Computed values

Crystal & Symmetry & Case & Method & Remark & Result & experiment \\
\hline
Hg1 Ni1 Pb4 & I422 & - & PBE & - & volume per atom 26.2 A^3/atom & - \\
Pb2 Se2 Sn1 Te1 & I4mm & -0.75% [100] uniaxial strain & PBE & - & energy relative to the unstrained structure 0.277 meV atom⁻¹; σ (uniaxial, tension positive) -0.373 GPa & - \\
IrCo3GeSi3 & R3 & at 2.5 GPa & PBE & - & lowest optical phonon frequency at Γ (imaginary shown as negative) 129.9 cm^-1 & - \\
Ba2LaNbO6 & C2/m & -1.5% uniaxial strain along [001] & PBE & - & volume per atom 16.4 A^3/atom & unstrained Ba2LaNbO6 (C2/m): volume 15.61 Å³/atom (300 K, diffraction) \\
Sr2ZrPbO6 & P4/mmm & on the lattice of Ba2ZrPbO6 & PBEsol & - & calculated band gap E$_g$ 0.52 eV & - \\
O6 Se1 W1 & P4mm & - & PBEsol & - & formation energy -1.15 eV/atom & - \\
O7 Rb2 V2 Zn1 & Cc & - & r²SCAN & - & total magnetic moment per atom 0.00 μ_B/atom & - \\
Cd3ZnCl8 & - & sheet & HSE06@PBE & - & calculated minimum direct band gap 5.637 eV & - \\
Hf1 N2 Zr1 & C2/m & -3.6% [010] uniaxial strain & r²SCAN & - & D(E) averaged from about 0.2 eV below to about 0.2 eV above E$_F$ 0.292 states/eV per atom & - \\
H4 Sr1 Zn1 & P4/mmm & - & AM05 & - & volume per atom 11.5 A^3/atom & - \\
As3 Cl3 P2 Ti2 & Cm & - & PBE+D3(BJ) & - & ρ 3.954 g/cm^3; mean distance to the closest neighbouring atom 2.317 Å; a-axis length 6.391 Å; unit-cell edge length b 10.74 Å; c lattice constant 6.218 Å; interaxial angle β in the conventional cell 105.8 deg & - \\
B1 LaAs & - & -3% equibiaxial strain in (001) & revPBE & without LO-TO splitting & highest optical phonon frequency at Γ 151 cm^-1 & - \\
PtNi2 & P2/m & +1.5% biaxial strain in the (001) plane & PET-OMat-S (machine-learned potential) & - & volume per atom 12.8 A^3/atom & - \\
InGaP2 & P3m1 & +3% shear strain between [11-20] and [1-100] & HSE06@PBE & - & calculated band gap E$_g$ 1.30 eV & unstrained Ga0.5In0.5P (alloy, F-43m): band gap 1.9 eV (298 K, direct, random alloy (disordered Ga/In)) \\
Mo1 S5 Ti1 & Pmn2$_1$ & under an applied pressure of 4 GPa & PBEsol & - & D(E) averaged from about 0.4 eV below to about 0.4 eV above E$_F$ 0.571 states/eV per atom & - \\
Pd2Ni2GeSi & P-6m2 & - & PET-OMat-S (machine-learned potential) & - & lowest optical phonon frequency at Γ (imaginary shown as negative) 53.09 cm^-1 & - \\
Mo2SeTe3 & - & sheet, +1% uniaxial strain along a shortest lattice vector & WC & - & calculated band gap E$_g$ 1.13 eV & - \\
Al2 Cu1 & I4/mmm & lattice parameters set to RuAl$_2$ values & PBEsol & - & D(E) averaged from about 0.2 eV below to about 0.2 eV above E$_F$ 0.409 states/eV per atom; mean carrier speed at the Fermi energy 10.04 10⁵ m/s; elastic tensor component C$_{11}$ 83.02 GPa; elastic tensor component C$_{12}$ 145.3 GPa; elastic tensor component C$_{13}$ 139.1 GPa; elastic tensor component C$_{33}$ 121.6 GPa & - \\
Mg2AsI & R3m & - & LDA & - & calculated minimum direct band gap 0.524 eV & - \\
zircon-type CeVO$_4$ & - & -1.6% equibiaxial strain in (100) & PBE & doubtful & D(E) averaged from about 0.4 eV below to about 0.4 eV above E$_F$ 0.754 states/eV per atom; near-E$_F$ spin polarization 83.46 % & - \\
Al1 As1 In1 P1 & P3m1 & +1.5% [11$\bar{2}$0] uniaxial strain & PBE & without LO-TO splitting & highest optical phonon frequency at Γ 361 cm^-1 & - \\
Cd2 S1 Se1 & P4/mmm & - & LDA & - & volume per atom 20.7 A^3/atom & - \\
La3 N3 O4 Ta2 & I$\bar{4}$m2 & -0.75% [110] uniaxial strain & r²SCAN & - & D(E) averaged from about 0.4 eV below to about 0.4 eV above E$_F$ 0.255 states/eV per atom; energy relative to the unstrained structure 0.509 meV atom⁻¹; σ (uniaxial, tension positive) -1.520 GPa & - \\
RbH & Fm-3m & on the lattice of CsH & PBEsol & - & B$_0$ 6 GPa & RbH (Fm-3m): bulk modulus 10 GPa (powder, high-pressure X-ray diffraction) \\
Co1 Eu3 O4 & Pm$\bar{3}$m & - & PBEsol+U & - & D(E) averaged from about 0.2 eV below to about 0.2 eV above E$_F$ 1.097 states/eV per atom; near-E$_F$ spin polarization 31.53 %; largest atomic spin magnetic moment 6.584 Bohr magnetons & - \\
Co1 Rh1 & R$\bar{3}$m & - & PBE & - & ρ 10.59 g/cm^3; mean distance to the closest neighbouring atom 2.596 Å; a-axis length 2.641 Å; c lattice constant 12.61 Å; mean distance d$_{avg}$ of the 12 nearest atoms from the Rh site 2.619 Å & - \\
Al1 N4 P3 & P$\bar{6}$m2 & - & PBE+D3(BJ) & - & ρ 3.200 g/cm^3; mean distance to the closest neighbouring atom 1.803 Å; a-axis length 3.112 Å; c lattice constant 10.88 Å; mean distance d$_{avg}$ of the 3 nearest atoms from the P site 1.805 Å & - \\
Cs2ClBr & P4/mmm & - & HSE06@PBE & - & calculated minimum direct band gap 5.577 eV & - \\
I1 Na1 & Fm$\bar{3}$m & -4.5% [111] uniaxial strain & GW (G0W0@LDA) & - & calculated minimum direct band gap 5.446 eV & unstrained I1 Na1 (Fm-3m): band gap 5.9 eV (at an uncertain temperature) \\
Fe1 Mn1 Ni6 & P4/mmm & -0.5% equibiaxial strain in (001) & PBE & - & volume per atom 11.4 A^3/atom & - \\
As1 Br6 Cs2 Rb1 & Fm$\bar{3}$m & (001) biaxial strain, ε$_∥$ = +1.5%, ε$_⊥$ = 0 & r²SCAN & - & electron effective mass 0.54 mₑ & - \\
Ga1 In2 N3 & Cmcm & - & PBEsol & - & a-axis length 3.553 Å; unit-cell edge length b 18.85 Å; c lattice constant 4.834 Å; ρ 7.005 g/cm^3; mean distance to the closest neighbouring atom 2.039 Å & - \\